{"formula": "LiIn2Al3S8", "sg": "R3m", "xc": "G0W0 with spin-orbit coupling", "computed band gap [eV]": 2.6}
{"formula": "ordered Ga₀.₅Al₁.₅Se₃", "sg": "P6, #168", "xc": "DFT-r2SCAN", "B_0 [GPa]": 10}
{"formula": "HfOs", "sg": "Pm-3m", "xc": "DFT-r2SCAN", "volume per atom [Å3/atom]": 17, "experiment": "volume = 16.99 Å³/atom (diffraction)"}
{"formula": "LiBF4", "sg": "Cmcm", "case": "(112) surface", "xc": "r2SCAN+rVV10", "IP [eV]": 10.2}
{"formula": "CsNiO2", "sg": "C2/m", "xc": "r2SCAN+U", "computed min. direct gap [eV]": 1.88, "computed band-gap energy (incl. SOC) [eV]": 1.87}
{"formula": "Li2Tl12TiNb6O24", "sg": "C2/m", "xc": "DFT-HSE06", "volume per atom [Å3/atom]": 21}
{"formula": "BeI2", "sg": "Ibam", "xc": "HSE06+D3", "E_f [eV atom⁻¹]": -0.6, "experiment": "BeI2 (phase not stated): formation enthalpy = -189 kJ/mol (298 K)"}
{"formula": "LiIn4AlSe3S5", "sg": "R3m", "xc": "DD-r2SCANH with spin-orbit coupling", "computed band gap [eV]": 1.8}
{"formula": "Al1 Hf5 N8", "sg": "F-43m, #216", "xc": "DFT-r2SCAN", "E_f [eV atom⁻¹]": -1.6}
{"formula": "CrB₂ (chromium diboride)", "sg": "P6₃/mmc, #194", "case": "(20-23) facet, spin polarisation off", "xc": "DFT-r2SCAN", "γ_surf [J m-2]": 3.1}
{"formula": "Ba6Lu2Ti4O17", "sg": "P63/mmc", "xc": "r2SCAN+U", "D_calc [g/cc]": 6.10, "E_hull (compound itself excluded from the hull) [meV per atom]": -18}
{"formula": "NaMgBi", "sg": "Pbca", "case": "(100) surface", "xc": "DFT-r2SCAN", "γ_surf [J m-2]": 0.5}
{"formula": "Bi1 Cs2 K1", "sg": "P6₃/mmc, #194", "case": "temperature: 300", "xc": "r2SCAN+rVV10", "lattice thermal conductivity κ_L in the c direction at 300 K from the phonon BTE with the r2SCAN functional [W/m·K]": 0.51}
{"formula": "Ca2 S5 Sc4 Si1", "sg": "P2/m, #10", "xc": "DFT-r2SCAN", "E_f [eV atom⁻¹]": -2.0}
{"formula": "Hf3 S1 Se2", "sg": "P-62m, #189", "xc": "r2SCAN+rVV10", "total magnetic moment per atom [μB per atom]": 0.0}
{"formula": "Co3 Ge2 Sn1", "sg": "Pnma, #62", "xc": "DFT-r2SCAN", "total magnetic moment per atom [μB per atom]": 0.0}
{"formula": "Al1 Os4 Si3", "sg": "P4/mmm, #123", "xc": "DFT-PBEsol", "D_calc [g/cc]": 14.15, "E_hull (compound itself excluded from the hull) [meV per atom]": -2, "Fermi-level density of states [per eV per atom]": 0.34}
{"formula": "Nd4Ti3O12", "sg": "R-3", "xc": "DFT-r2SCAN", "D_calc [g/cc]": 6.69, "E_hull (compound itself excluded from the hull) [meV per atom]": 15}
{"formula": "Fe3 Rh1", "sg": "Pm-3n, #223", "xc": "DFT-PBEsol", "e-ph-limited resistivity at 300 K, minimised over current direction [μΩ-cm]": 22.47, "average phonon-limited current spin polarization [%]": 46, "magnitude of the mean phonon-limited current spin polarization [%]": 46, "maximum spin polarization of the phonon-limited current over all directions [%]": 46}
{"formula": "ScC₂O₄N₂H₄F", "sg": "P4/n, #85", "xc": "DFT-HSE06", "computed band gap [eV]": 6.2}
{"formula": "L12 FeNi₃", "sg": "Pm-3m, #221", "xc": "DFT-PBEsol", "e-ph-limited resistivity at 300 K, minimised over current direction [μΩ-cm]": 2.05, "average phonon-limited current spin polarization [%]": 92, "magnitude of the mean phonon-limited current spin polarization [%]": 92, "maximum spin polarization of the phonon-limited current over all directions [%]": 92}
{"formula": "ordered CsBa₀.₂₅Sr₀.₇₅AsO₃", "sg": "P1, #1", "xc": "DFT-HSE06", "κ_L along a at 300 K (HSE06, BTE) [W/m·K]": 0.33, "κ_ph,b (300 K, HSE06 BTE) [W/m·K]": 0.67, "component of the lattice thermal conductivity tensor along c at 300 K (DFT-HSE06, BTE) [W/m·K]": 0.40, "HSE06 BTE mean free path Λ_50 at 50% thermal conductivity accumulation at 300 K [nm]": 4.4, "κ_L,avg (300 K, isotopically pure, BTE, HSE06) [W/m·K]": 0.46, "relative contribution of four-phonon processes to the scattering of heat-carrying modes at 300 K, from the Boltzmann transport equation with HSE06 [%]": 28.4}
{"formula": "HgO (mercury(II) oxide)", "sg": "P6₃/mmc, #194", "xc": "r2SCAN+D4", "volume per atom [Å3/atom]": 17, "experiment": "HgO (Imm2): volume = 16.13 Å³/atom (diffraction)"}
{"formula": "Al3 Ca1 F12 N1 O1", "sg": "R3m, #160", "xc": "DFT-HSE06", "computed band gap [eV]": 3.9}